Measurements on HfPtSi (Pnma) find a = 6.55, b = 3.881, c = 7.505 Å (quoted from experiment, on the paper's own axes). Within GGA-PBEsol, HfPtSi [Pnma] is found to have a unit cell dimension a of 6.531 angstrom, a b of 3.866 angstrom, a unit-cell parameter c of 7.500 angstrom, a ρ of 14.09 g/cm^3, an average nearest-neighbour interatomic distance of 2.549 angstrom and a shortest interatomic distance of 2.463 angstrom.

Sr_Rb in ordered Rb₀.₅K₀.₅Cl [P4/mmm, #123] (12.5% Sr doping) was studied in GGA-PBE, where its unit cell dimension a equals 3.956 angstrom, its unit-cell parameter c equals 15.76 angstrom, its mean dopant-site bond length (CN = 8) equals 3.202 angstrom and its change in average atomic volume equals 2.418 %.

Bi substituting for Te in vulcanite CuTe [Pmmn] (6.25% Bi) was studied in r²SCAN+D3(BJ), where its unit cell dimension a equals 3.188 angstrom, its b equals 3.965 angstrom, its unit-cell parameter c equals 7.063 angstrom, its mean dopant-site bond length (CN = 4) equals 2.781 angstrom and its change in average atomic volume equals -0.405 %.

When TeO2 (P43212) is measured, a = 4.81, c = 7.613 Å (paratellurite, tetragonal) and the density is 5.9 g/cm³. Within GGA-PBEsol, alpha-tellurium(IV) oxide is found to have a unit cell dimension a of 4.821 angstrom, a unit-cell parameter c of 7.446 angstrom, a ρ of 6.126 g/cm^3, an average nearest-neighbour interatomic distance of 1.918 angstrom and a shortest interatomic distance of 1.918 angstrom.

pentatantalum trisilicide [Fmmm, #69] was studied in GGA-PBEsol, where its unit cell dimension a equals 9.192 angstrom, its b equals 9.201 angstrom and its unit-cell parameter c equals 11.81 angstrom.

In experiments on MgSiO3 (R-3), a = 4.722, c = 13.56 Å (ilmenite, hexagonal setting, powder X-ray diffraction) and the density is 3.81 g/cm³ (ilmenite type, from unit cell). akimotoite (MgSiO3) [R-3] was studied in GGA-PBE, where its unit cell dimension a equals 4.782 angstrom, its unit-cell parameter c equals 13.70 angstrom, its ρ equals 3.686 g/cm^3, its average nearest-neighbour interatomic distance equals 1.829 angstrom and its average distance between Si and its 6 nearest neighbours equals 1.815 angstrom.

Sn4As3P [Pm-3m] was studied in GGA-PBE, where its unit cell dimension a equals 5.759 angstrom.

Within PBE+D3(BJ), SnGeS2Se2 [Pm] is found to have a unit cell dimension a of 5.857 angstrom, a b of 3.630 angstrom, a unit-cell parameter c of 6.301 angstrom, a ρ of 5.124 g/cm^3, an average nearest-neighbour interatomic distance of 2.526 angstrom and a β angle of the conventional unit cell of 90.09 degrees.

FeGa₂Se₄ [P-42m, #111] was studied in GGA-PBE, where its unit cell dimension a equals 5.519 angstrom and its unit-cell parameter c equals 5.728 angstrom.

Within rev-vdW-DF2, Sb_Te (next to 3 W) in TaW₃S₆Te₂ [P3m1, #156] (12.5% Sb doping) is found to have a unit cell dimension a of 3.255 angstrom, a unit-cell parameter c of 25.80 angstrom, a mean dopant-site bond length (CN = 3) of 2.797 angstrom and a change in average atomic volume of -0.557 %.

Te_Se in wurtzite cadmium(II) selenide (1 out of 18) was studied in GGA-PBE, where its unit cell dimension a equals 4.399 angstrom, its unit-cell parameter c equals 7.183 angstrom, its mean dopant-site bond length (CN = 4) equals 2.822 angstrom and its change in average atomic volume equals 1.128 %.

NiCuSi [F-43m, #216] was studied in GGA-PBEsol, where its unit cell dimension a equals 5.372 angstrom.

ordered AlP₀.₇₅As₀.₂₅ [I-42m, #121] (-0.5% biaxial strain in the (001) plane) was studied in GGA-PBEsol, where its unit cell dimension a equals 5.495 angstrom and its unit-cell parameter c equals 11.10 angstrom.

Experiment gives Cu2TlTe2 (I4/mmm) c = 15.21 Å (single crystal, single-crystal X-ray diffraction). Cu₂TlTe₂ [I4/mmm, #139] was studied in r2SCAN meta-GGA, where its unit cell dimension a equals 4.018 angstrom and its unit-cell parameter c equals 15.49 angstrom.

Within GGA-PBE, tantalum(IV) carbide [I4/mmm, #139] (-1.6% biaxial strain in the (001) plane) is found to have a unit cell dimension a of 3.116 angstrom and a unit-cell parameter c of 4.493 angstrom.

Within PBE+D3(BJ), ordered In₀.₅Ga₀.₅S₀.₅Se₀.₅ [R3m, #160] is found to have a unit cell dimension a of 3.802 angstrom, a unit-cell parameter c of 24.18 angstrom, a ρ of 4.863 g/cm^3, an average nearest-neighbour interatomic distance of 2.510 angstrom and an average interlayer spacing of 8.061 angstrom.